compound	symmetry	experimental value	functional	V/N [Å3/atom]
Ca3CdZrTi3O12	#3	-	HSEsol	11.3
NaSr2CuTi2Ta2O12	#86	-	DFT (r2SCAN)	11.7
Al2Si8C9O	#156	-	r²SCAN+rVV10	10.4
Hf5ZnB8	#51	-	DFT (r2SCAN)	11.0
Ti3Mo5C3	#123	-	DFT (r2SCAN)	12.9
HgCdS2	#33	-	r²SCAN+rVV10	25.3
Ti3Ge	#221	-	DFT (r2SCAN)	16.0
Ca3MgHf3ZrO12	P1	-	DFT (r2SCAN)	12.4
Ho2Pt3Al9	#63	-	DFT (r2SCAN)	16.7
KInO2	#166	-	r²SCAN+rVV10	14.3
zinc-blende ZnS	F-43m	volume = 19.09 Å³/atom (diffraction)	DFT (r2SCAN)	19.6
Ti5Ga2N	I4/mmm	-	DFT (r2SCAN)	14.5
V2W2Os	I4/mmm	-	DFT (PBEsol)	14.2
Ti2ReCo	#225	-	DFT (r2SCAN)	14.1
Re6ZnAl2	#139	-	DFT (r2SCAN)	14.2
Al13Ta3O21	#147	-	DFT (r2SCAN)	9.2
PrHS	#194	-	DFT (r2SCAN)	17.5
TaRe2Si	Fm-3m	-	DFT (r2SCAN)	14.7
La2Zr2Cu2O	#139	-	DFT (r2SCAN)	20.7
CsCl-type CoAl	-	-	DFT (r2SCAN)	11.4
γ-TiAl	-	-	DFT (r2SCAN)	16.1
Ta8CoSi3	#124	-	DFT (r2SCAN)	15.9
Tl3Ga5O12	#7	-	r²SCAN+rVV10	11.8
YHf8Ga3	#123	-	DFT (r2SCAN)	20.4